TiZr2Se6 (Immm)
functional: PBE
volume: 22.9 Å³ per atom

Si3Ge5 (P-43m)
functional: GFN1-xTB (tight binding)
lowest optical phonon at the zone centre (negative if imaginary): 69.55 cm⁻¹

h-BN
functional: r²SCAN+rVV10
theoretical smallest direct gap: 4.122 eV
expt.: BN (hexagonal (h-BN), P63/mmc): smallest direct gap 6.45 eV (film, doped, 300 K, photocurrent excitation spectroscopy)

V2MnCoAs2 (R3m), -4.5% biaxial strain parallel to (11-20)
functional: PBE
strain normal to the (11-20) plane: 3.830 %

rock-salt TiN (Fm-3m), -3% uniaxial strain parallel to [001]
functional: MEAM (force field)
lowest optical phonon at the zone centre (negative if imaginary): 433.4 cm⁻¹

In3Ga5Se8, freestanding sheet, isotropic in-plane strain of +1%
functional: LDA
theoretical smallest direct gap: 1.614 eV

TaNb2WRu2 (P4mm), -0.75% biaxial strain parallel to (110)
functional: r2SCAN
strain normal to the (110) plane: 0.788 %

Ti3B2Si (P63/mmc)
functional: PET-OMAD-S (machine-learned potential)
bulk modulus: 146 GPa

InGaAsBi (Pmm2)
functional: PBE
density: 6.180 g/cm³
mean distance to the nearest neighbour: 2.660 Å
lattice constant a: 4.404 Å
lattice constant b: 4.479 Å
lattice constant c: 6.381 Å
mean distance from the Bi site to its 4 nearest neighbours: 2.830 Å

ScGaN2 (P3m1)
functional: PBE
theoretical smallest direct gap: 2.476 eV

Mn6AlBSb (P-6), (0001)-layered antiferromagnetic order
functional: PBE
net magnetic moment: 0.78 μB per atom

TlBiS2 (R-3m)
functional: PBEsol
volume: 26.0 Å³ per atom
expt.: volume 26.59 Å³/atom (295 K, diffraction)

SnCN2 (Ima2)
functional: PET-OMAD-S (machine-learned potential)
formation energy: 0.65 eV per atom

ZrWSn2Se4S4 (C2/m), +1.5% biaxial strain parallel to (100)
functional: LDA
energy relative to the unstrained cell: 2.050 meV/atom
mean in-plane stress, positive in tension: 0.927 GPa

SnC7 (P-43m)
functional: PBEsol
theoretical band gap: 1.32 eV

PbSO3 (P21/m)
functional: SevenNet-0 (machine-learned potential)
volume: 15.5 Å³ per atom
expt.: volume 14.77 Å³/atom (diffraction)

rock-salt AlAs (Fm-3m)
functional: LDA
density of states within about 0.4 eV of the Fermi level: 0.381 states/eV per atom

Pb2TiHfO6 (Amm2)
functional: PW91
remark: doubtful
mean electron effective mass: 1.06 electron masses

RuFe2Pd (P4/mmm)
functional: PBEsol
remark: not the ground state
net magnetic moment: 1.72 μB per atom

LiNb2O5 (Cmmm), +2.25% uniaxial strain parallel to [010]
functional: MACE-MPA-0 (machine-learned potential)
remark: doubtful: it relaxed to a cell whose proportions differ from the given one's by over 8%
volume: 12.9 Å³ per atom

NiMn (Amm2)
functional: PBE
density of states within about 0.4 eV of the Fermi level: 1.237 states/eV per atom
largest spin moment on one atom: 2.089 μB

LuAg2 (I4/mmm)
functional: PET-OMAD-S (machine-learned potential)
formation energy: -0.32 eV per atom

ScAlN2 (P3m1)
functional: PET-MAD-S 1.6 (machine-learned potential)
volume: 12.4 Å³ per atom

MgZnO2 (I-42d)
functional: PET-OMat-S (machine-learned potential)
volume: 12.3 Å³ per atom

hexagonal close-packed Y, +0.75% uniaxial strain parallel to [11-20]
functional: PET-OMat-S (machine-learned potential)
lowest optical phonon at the zone centre (negative if imaginary): 77.54 cm⁻¹

BiScO3 (Pm-3m)
functional: PBEsol
density: 7.723 g/cm³
mean distance to the nearest neighbour: 2.176 Å
lattice constant a: 4.019 Å
shortest distance from Bi to another atom: 2.842 Å

MnGe3S2Se2 (Imm2), -1.5% biaxial strain in the (001) plane
functional: MACE-MPA-0 (machine-learned potential)
energy relative to the unstrained cell: 4.837 meV/atom
mean in-plane stress, positive in tension: -2.551 GPa

BaSn3O4 (Cm), pressure: 2 GPa
functional: r²SCAN+rVV10
theoretical smallest direct gap: 1.185 eV

Li3Ag3PAs (P3m1), -0.5% uniaxial strain along [0001]
functional: PBE
density of states within about 0.2 eV of the Fermi level: 0.040 states/eV per atom

Cd2B2O5 (P-1)
functional: MACE-MPA-0 (machine-learned potential)
volume: 12.3 Å³ per atom
expt.: volume 11.68 Å³/atom (293 K, diffraction)

L12 LiAu3, fixed NiAu3 cell
functional: SevenNet-l3i5 (machine-learned potential)
shear modulus (Hill average): 25.17 GPa
Young's modulus (Hill average): 70.58 GPa
elastic constant C11: 148.2 GPa
elastic constant C12: 105.8 GPa
elastic constant C44: 28.25 GPa
Poisson's ratio (Hill average): 0.402

Ba3ZrTi2O9 (Cmm2)
functional: rigid-ion Morse (force field)
remark: doubtful
volume: 13.5 Å³ per atom